Calculated properties

GGA-PBEsol run on monoclinic Ni3Co3MoTa in Pm, biaxially strained by -2.25% in the (001) plane finished: volume = 11.2 Å³/atom
GGA-PBE run on rock-salt NaBr in Fm-3m, +3% uniaxial strain along [001], other dimensions held finished: softest optical mode frequency at q = 0 (negative if unstable) = 90.27 1/cm, average high-frequency dielectric constant = 2.801, static refractive index n(0) averaged over directions = 1.674, birefringence n∥ − n⊥ relative to the optic axis = 0.000; vs lab value: unstrained NaBr (Fm-3m): electronic permittivity 2.62 (square of refractive index, labelled sodium D line), refractive index 1.616 (at 2000 nm)
GGA-PBE run on orthorhombic NiMg3C4 in Immm finished: volume = 11.1 Å³/atom
rev-vdW-DF2 run on Sn2S3Te in P3m1 finished: theoretical band gap = 0.00 eV
GGA-PBE run on monoclinic NbTa3N4O4 in Cm, biaxially strained by -3% in the (100) plane (remark: doubtful) finished: CBM effective mass = 0.68 m0
revTPSS run on trigonal SnGeSSe in P3m1 finished: formation energy = -0.31 eV per atom
PET-OMat-S (machine-learned potential) run on cubic SrSnO3 in Pm-3m finished: volume = 13.9 Å³/atom; vs lab value: SrSnO3 (Pnma): volume 13.13 Å³/atom (diffraction)
GGA-PBEsol run on rhombohedral Fe3CrO6 in R3, biaxially strained by -1% in the (0001) plane finished: maximum local spin moment = 3.600 μB